DFT results

ScFe₂O₂F₅ (space group P2₁/c) | r2SCAN+U | calculated min. direct gap: 2.94 eV
c-BN | HSE06 | calculated min. direct gap: 10.61 eV; vs lab value: BN (hexagonal (layered), P63/mmc): smallest direct gap 6.42 eV (film, 300 K, photocurrent excitation spectroscopy)
NbZrO₄ (space group C2/m) | HSE06 | calculated min. direct gap: 1.71 eV | theoretical density: 5.85 g cm⁻³
RuAuF₇ (space group P2₁/m) | HSE06+D3 | calculated min. direct gap: 2.12 eV | theoretical density: 4.98 g cm⁻³
BiB2Se6 (space group P-1) | r2SCAN+rVV10 | calculated min. direct gap: 1.36 eV
SiO₂ (space group I4/m) | HSE06 | calculated min. direct gap: 8.51 eV; vs lab value: SiO2 (P42/mnm): optical gap 8.75 eV (single crystal, 290 K, optical absorption threshold)
RuCrSbO₆ (space group P4₂nm) | r2SCAN+U | calculated min. direct gap: 0.62 eV
Zr2P4O11F6 (space group P21/m) | HSE06 | calculated min. direct gap: 6.13 eV
TiRu2O6 (space group I4/mmm) | r2SCAN | calculated min. direct gap: 1.08 eV
SnK₂Si₃O₉ (space group R3) | HSE06 | calculated min. direct gap: 6.04 eV
ZrPdF₈ (space group P2₁/c) | r2SCAN+rVV10 | calculated min. direct gap: 1.37 eV
cubic CuLaO₃ | HSE06 | calculated min. direct gap: 2.30 eV | theoretical density: 7.39 g cm⁻³ | formation energy with respect to competing phases: 101 meV atom⁻¹
SrSe₂ (space group I4/mcm) | r2SCAN | calculated min. direct gap: 1.90 eV
TaBe₂KO₅ (space group R3m) | HSE06 | calculated min. direct gap: 4.95 eV
NiYBaO₄ (space group Pnma) | HSE06 | calculated min. direct gap: 2.03 eV | theoretical density: 6.41 g cm⁻³
VKO₃ (space group Pbcm) | HSE06 | calculated min. direct gap: 4.62 eV; vs lab value: band gap 3.1 eV (powder, 295 K, diffuse reflectance)
NaCuVF7 (space group C2/c) | HSE06 | calculated min. direct gap: 3.63 eV | theoretical density: 3.08 g cm⁻³ | formation energy with respect to competing phases: -1 meV atom⁻¹
HBO₂ (space group P2₁2₁2₁) | HSE06 | calculated min. direct gap: 9.22 eV
RbLiFe2O4 (space group P-62c) | r2SCAN+U | calculated min. direct gap: 3.67 eV
ReHgCl₆ (space group R3̄) | HSE06 | calculated min. direct gap: 1.88 eV
Mn5As2Te2 (space group P-4m2) | HSE06 | calculated min. direct gap: 1.75 eV | calculated fundamental gap including spin–orbit effects: 1.28 eV
LiZn2ScS4 (space group P-3m1) | HSE06 | calculated min. direct gap: 3.51 eV
BeMgS₂ (space group Pna2₁) | r2SCANh | calculated min. direct gap: 5.40 eV | theoretical density: 2.23 g cm⁻³ | formation energy with respect to competing phases: 56 meV atom⁻¹
Be₃MgO₄ (space group P1) | HSE06 | calculated min. direct gap: 6.49 eV | theoretical density: 3.11 g cm⁻³